First-principles data

With DFT (r2SCAN), we obtain for orthorhombic Pd₃Au₂Ge (#65) a mean Bader basin volume (Pd) of 15.3 Å³, a mean Bader basin volume (Au) of 18.0 Å³ and a mean Bader basin volume (Ge) of 12.8 Å³.
Calculations on rhombohedral Co₃B₇O₁₃Cl boracite with r²SCAN+U shifted to the HSE06 gap yield an onset of direct absorption at 1 per μm of 5.05 eV, a calculated onset above band gap of 0.11 eV, an onset of direct absorption at 10 per μm of 6.13 eV, a direct absorption at 589 nm of 0.00 per μm and an efficiency of an ideal solar cell 0.5 μm thick by direct absorption of 0.0 %.
With hybrid DFT (HSE06), we obtain for tetragonal MnPtSnO₆ (#102) a sizes of the largest moments within atomic spheres (Mn) of 2.65 μB.
Calculations on tetragonal Ta₄VMn₅ (#123) with DFT (r2SCAN) yield a log moment slope with log volume of 3.62 and a hydrostatic bulk modulus of 173 GPa.
Calculations on hexagonal LaAuGa (#187) with DFT (r2SCAN) yield a shear modulus of 33.2 GPa, a Young's modulus of 87.5 GPa, a Poisson ratio of 0.32, a density of 9.50 g/cm³, a hydrostatic bulk modulus of 75.2 GPa and a universal anisotropy index of 0.47.
With DFT (r2SCAN), we obtain for tetragonal LaMgAgGe₂ (#119) a bulk modulus of 74 GPa.
Calculations on monoclinic Tl₃CmBr₆ (#14) with r²SCAN+rVV10 yield an electrons per atom (filled shells, Tl 6s) of 2.0, a band centre from the valence band top (filled shells, Tl 6s) of -3.48 eV, an electrons per atom (filled shells, Tl 6p) of 0.8, an electrons per atom (filled shells, Cm 6d) of 1.8, an electrons per atom (filled shells, Cm 5f) of 7.1 and a band centre from the valence band top (filled shells, Cm 5f) of -2.22 eV.
Calculations on orthorhombic TlBF₄ (#62) with DFT (r2SCAN) yield an electrons per atom (filled shells, F 2p) of 5.5 and a band centre from the valence band top (filled shells, F 2p) of -3.17 eV.
With hybrid DFT (HSE06), we obtain for monoclinic Rb₆AlP₃ (#11) a calculated band gap of 1.24 eV.
Calculations on tetragonal La₂NbO₅ (#87) with DFT (r2SCAN) yield an electron effective mass of 0.33 electron masses.
Calculations on cubic LiPtBe₄ (#216) with DFT (r2SCAN) yield a colour CIELAB (L*) of 66, a colour CIELAB (a*) of 0.00, a colour CIELAB (b*) of -5 and a colour CIELAB (C*) of 5.
With DFT (r2SCAN), we obtain for TlSe-type KInS₂ (#140) an electron effective mass of 0.33 electron masses.
With hybrid DFT (HSE06), we obtain for Ag3PSe4 (Pmn21) a calculated least direct gap of 1.54 eV and a calculated band gap with spin-orbit coupling of 1.40 eV.
Calculations on orthorhombic Rb₂Ag₂ZrS₄ (#21) with r²SCAN+rVV10 yield a distance to the next valence band of 0.20 eV.
Calculations on monoclinic C₈H₇N₃ (#14) with r²SCAN+rVV10 yield an electron effective mass of 5.10 electron masses.
With r²SCAN+U, we obtain for cubic YAg₃Co₄O₁₂ (#204) a bulk over shear modulus of 1.80, a longitudinal sound speed of 7.48 km/s, a transverse sound speed of 4.23 km/s, a mean sound speed of 4.70 km/s, a Debye temperature of 658 K and a minimum lattice thermal conductivity of 2.0 W/(m K).
Calculations on orthorhombic Rh₅PdIn₆ (#65) with DFT (r2SCAN) yield an interband ε2 (0.5 eV) of 39, an interband ε2 (0.75 eV) of 22, an interband ε2 (1 eV) of 16, an interband ε2 (1.25 eV) of 14, an interband ε2 (1.5 eV) of 13 and an interband ε2 (2 eV) of 13.
With DFT (r2SCAN), we obtain for hexagonal ScFe₆Ge₆ (#191) a field gradient Vzz (Sc) of -0.62 ×10²¹ V/m², a field gradient's asymmetry (Sc) of 0.00, a quadrupole coupling size (Sc) of 3.27 MHz, a highest NQR line (Sc) of 0.702 MHz, a field gradient Vzz (Fe) of -3.47 ×10²¹ V/m² and a field gradient's asymmetry (Fe) of 0.77.
Calculations on orthorhombic Sr₂NiPtIn₄ (#38) with DFT (r2SCAN) yield a states at the Fermi level per eV per atom of its element (Sr 4d) of 0.34, a states at the Fermi level per eV per atom of its element (Ni 3d) of 0.42, a states at the Fermi level per eV per atom of its element (Pt 5d) of 0.19, a states at the Fermi level per eV per atom of its element (In 5s) of 0.049 and a states at the Fermi level per eV per atom of its element (In 5p) of 0.40.
Calculations on rhombohedral RbCeBe₂Cl₈ (#148) with hybrid DFT (HSE06) yield a sizes of the largest moments within atomic spheres (Ce) of 0.98 μB.
With DFT (r2SCAN), we obtain for monoclinic Mg₃AgBi (#11) a resistivity times mean free path along worst axis of 25.4 ×10⁻¹⁶ Ω m².
With DFT (r2SCAN), we obtain for orthorhombic Mg₂Pd₅Bi (#55) a states at Fermi level with spin-orbit coupling of 0.41 per eV per atom.
Calculations on cubic LaCrO₃ (#221) with r²SCAN+U yield a bulk modulus of 202 GPa. Experiment gives LaCrO3 (Pnma) a bulk modulus of 188 GPa (high-pressure neutron powder diffraction at room temperature).
Calculations on Sr2Cu4GeSi3 (P-4m2) with DFT (r2SCAN) yield an absorption of a small sphere in water (400 to 700 nm) of 27 μm²/μm³ and an absorption of a small sphere in water (700 to 1350 nm) of 5.6 μm²/μm³.